Simulation summary

compound, functional, volume per atom [Å3/atom], measured
rock-salt lead selenide, revPBE, 30.9, "volume 28.67 Å³/atom (298 K, diffraction)"